Calculations on Ni$_{3}$MnF$_{8}$ in P2/m with PBEsol yield a lattice constant a of 4.684 Å, a lattice constant b of 3.090 Å, a lattice constant c of 9.363 Å, a density of 4.692 g/cm³, a mean distance to the nearest neighbour of 1.997 Å and a β of the conventional cell of 90.28 °. Calculations on NiMnF$_{4}$ in Cmmm with PBE yield a lattice constant a of 6.805 Å, a lattice constant b of 6.830 Å, a lattice constant c of 3.198 Å, a density of 4.237 g/cm³ and a mean distance to the nearest neighbour of 2.054 Å. Calculations on ZnSbCoO$_{4}$ in P4$_{3}$22 with PBE+U yield a lattice constant a of 6.301 Å and a lattice constant c of 8.869 Å. With PBE+U, we obtain for NaTl2FeF6 in Fm-3m a lattice constant a of 8.627 Å. With PBEsol, we obtain for Ni$_{4}$CoSi$_{10}$ in R$\bar{3}$m (under uniaxial strain of +1% in the [0001] direction) a lattice constant a of 3.783 Å, a lattice constant c of 46.92 Å, a density of 4.922 g/cm³, a mean distance to the nearest neighbour of 2.309 Å, a shortest distance from Si to its first shell of neighbours of 2.276 Å and a longest distance from Si to its first shell of neighbours of 2.670 Å. With PBEsol, we obtain for NiPdGe$_{2}$ in Pmn2$_{1}$ (under uniaxial strain of -0.5% in the [100] direction) a lattice constant a of 3.466 Å, a lattice constant b of 5.594 Å, a lattice constant c of 6.002 Å, a density of 8.857 g/cm³, a mean distance to the nearest neighbour of 2.406 Å and a shortest distance from Ge to its first shell of neighbours of 2.401 Å. Calculations on ZnNi$_{4}$ in R$\bar{3}$m (under uniaxial strain of -2.4% in the [0001] direction) with PBE yield a lattice constant a of 2.555 Å, a lattice constant c of 29.83 Å, a density of 8.867 g/cm³, a mean distance to the nearest neighbour of 2.465 Å, a shortest distance from Zn to its first shell of neighbours of 2.509 Å and a longest distance from Zn to its first shell of neighbours of 2.555 Å. Calculations on parkerite-type Bi$_{2}$Pd$_{3}$Se$_{2}$ with PBEsol yield a lattice constant a of 11.70 Å, a lattice constant b of 8.398 Å, a lattice constant c of 8.386 Å, a density of 9.952 g/cm³, a mean distance to the nearest neighbour of 2.562 Å and a β of the conventional cell of 133.5 °. Experiment gives it a = 11.74, b = 8.434, c = 8.416 Å (monoclinic parkerite-type, single crystal, 296 K, single-crystal XRD, on the paper's own axes). With PBEsol, we obtain for ordered Ta$_{1.5}$Nb$_{1.5}$Ga in Pmm2 (under uniaxial strain of -3% in the [100] direction) a lattice constant a of 4.916 Å, a lattice constant b of 5.221 Å, a lattice constant c of 5.176 Å, a density of 12.01 g/cm³, a mean distance to the nearest neighbour of 2.579 Å and a shortest distance from Nb to its first shell of neighbours of 2.440 Å. Calculations on GeSc2Te4 in I-4m2 (+1.6% biaxial strain in the (001) plane) with PBEsol yield a lattice constant a of 5.925 Å, a lattice constant c of 11.50 Å, a density of 5.537 g/cm³, a mean distance to the nearest neighbour of 2.872 Å, a shortest distance from Sc to its first shell of neighbours of 2.840 Å and a longest distance from Sc to its first shell of neighbours of 2.963 Å. With PBEsol, we obtain for RuCo3Si8 in Cmmm a lattice constant a of 7.577 Å, a lattice constant b of 10.94 Å, a lattice constant c of 3.782 Å, a density of 5.322 g/cm³, a mean distance to the nearest neighbour of 2.305 Å and a shortest distance from Ru to its first shell of neighbours of 2.407 Å. Calculations on spinel Ni$_{2}$MnO$_{4}$ with PBE+U yield a lattice constant a of 8.391 Å.